| formula | symmetry | system | lab value | functional | remark | result |
|---|---|---|---|---|---|---|
| TiNiGeSi | Pmn21 | (100) surface, 3.8 Å film | - | GGA-PBEsol | - | nearest-neighbor distance averaged over all atoms 2.382 Å; geometric slab thickness excluding atomic radii 2.655 Å; minimum distance between any two atoms 2.287 Å |
| BaSr₄(10-11) surface | R-3m | 10.9 Å thick film | - | GGA-PBEsol | - | work function 2.4 eV |
| 1T-Se₂Ti | P-3m1 | - | - | LDA | - | DOS near EF (about ±0.4 eV) 0.323 states/eV per atom |
| AuPdSn₈(010) surface | C222 | 5.8 Å thick film | - | MACE-MPA-0 (machine-learned potential) | - | surface formation energy 0.3 J/m2 |
| B₂FeNi | Amm2 | aluminum replacing nickel, site fraction 1/6 | - | GGA-PBE | - | DOS near EF (about ±0.4 eV) 0.476 states/eV per atom; spin polarisation of the electronic states near the Fermi level -20.48 %; total magnetic moment per cell 7.23 μ_B; highest spin moment of any atom 1.192 μ_B |
| AsNb(110) surface | I4₁md | 4.9 Å thick film | - | GGA-PBEsol | - | nearest-neighbor distance averaged over all atoms 2.587 Å; geometric slab thickness excluding atomic radii 3.975 Å; minimum distance between any two atoms 2.562 Å |
| HfPtSi(010) surface | Pnma | 7.8 Å thick film | - | GGA-PBE | - | nearest-neighbor distance averaged over all atoms 2.535 Å; geometric slab thickness excluding atomic radii 6.254 Å; minimum distance between any two atoms 2.385 Å |
| Ag(111) surface | - | 7.2 Å thick film | Ag (Fm-3m): mean surface energy 1.13 J/m² | SCC-DFTB (tight binding) | - | surface formation energy 1.1 J/m2 |
| phase III Na₂O₄S | - | neutral sodium vacancy defect (6-fold site), vs. pure elements, 28 atoms/cell | - | r²SCAN | doubtful: it includes the strain energy of another functional's geometry | ΔEf 5.4 eV |
| Co₂Ge₂Ni(11-20) surface | P3m1 | 3.8 Å thick film | - | LDA | - | surface formation energy 1.7 J/m2 |
| Ti2ZnSn | Pmmm | (110) surface, 11.8 Å film | - | GGA-PBE | doubtful: it includes the strain energy of another functional's geometry | surface formation energy 1.1 J/m2 |
| CoOPdSe | R3m | - | - | PET-MAD-S 1.6 (machine-learned potential) | - | lowest q = 0 optical phonon frequency ν_opt (minus sign if imaginary) 97.14 1/cm |
| Al₂NbRu₄Ti | R-3m | molybdenum replacing niobium, site fraction 1/4 | - | GGA-PBE | doubtful | DOS near EF (about ±0.4 eV) 0.389 states/eV per atom |
| SnSi3C2Ge2 | P3m1 | - | - | r²SCAN | - | atomic volume 17 A^3/atom |
| SrPbRu2O6 | I-42m | - | - | HSEsol | - | theoretical VBM–CBM gap 0.0 eV |
| Au₂Sc(001) surface | I4/mmm | 4.4 Å thick film | - | GGA-PBE | - | work function 4.6 eV |
| Hf2PdAl3 | R-3m | Co substituting for Pd, 1 in 4 | - | GGA-PBE | - | DOS near EF (about ±0.4 eV) 0.794 states/eV per atom |
| HfO₆Sr₂Zr | P4/mbm | - | - | PBEsol+U | - | average electron effective mass 0.68 m_e |
| MgZnGe2O4 | Pm | - | - | LDA | doubtful: it includes the strain energy of another functional's geometry | alloy formation enthalpy from the Pm parent compounds MgGeO₂ and ZnGeO₂ 13.67 meV atom⁻¹ |
| YSc3In2N6 | Pmmm | - | - | GGA-PBEsol | - | atomic volume 12 A^3/atom |
| WGeSi | I4mm | (110) surface, 13.9 Å film | - | r2SCAN+D3(BJ)-ATM | - | surface formation energy 2.4 J/m2 |
| GeSi5N8 | R-3m | neutral Si vacancy (4-fold site), 28-atom cell | - | GFN1-xTB (tight binding) | - | theoretical maximum bandgap in the neighbourhood of the Fermi energy 2.088 eV; theoretical ε(lowest unoccupied) − ε(highest occupied) 0.000 eV |
| wurtzite CdS | - | - | band gap 2.42 eV (wurtzite, at Γ) | GGA-PBE | - | theoretical Eg^dir 1.206 eV |
| WMoSe2Te2 | P3m1 | neutral Se vacancy (site 3 of 4), 36-atom cell | - | r²SCAN | doubtful | total magnetic moment per cell 0.105 μ_B; highest spin moment of any atom 0.031 μ_B |
| GaNbC2 | P63mc | neutral Ga vacancy, 32-atom cell, from the pure elements | - | SevenNet-l3i5 (machine-learned potential) | - | ΔEf 3.6 eV |
| GaTaC2 | R3m | neutral Ta vacancy, 28-atom cell, from the pure elements | - | rSCAN | doubtful: it includes the strain energy of another functional's geometry | ΔEf 9.0 eV |
| TiO2 | P3121 | - | - | r²SCAN | - | max. Γ phonon freq. (computed cell) 990.0 1/cm |
| β-HgS | - | - | HgS (F-43m): optical gap 0.54 eV (film, absorption edge from transmission and reflection) | HSE | - | theoretical VBM–CBM gap 0.4 eV |
| As₃In₈Mg₄Sb | Cm | - | - | GGA-PBEsol | doubtful | DOS near EF (about ±0.4 eV) 0.290 states/eV per atom |
| Al₂CuS₄ | R3m | - | - | PBE+D3(BJ) | - | atomic volume 18 A^3/atom |
| ReS₄Se₄W₃ | R3m | - | - | rev-vdW-DF2 | doubtful: it includes the strain energy of another functional's geometry | enthalpy of formation -0.6 eV/atom |
| AgCuIn4 | I422 | (100) surface, 10.1 Å film | - | PET-MAD-S 1.6 (machine-learned potential) | - | surface formation energy 0.6 J/m2 |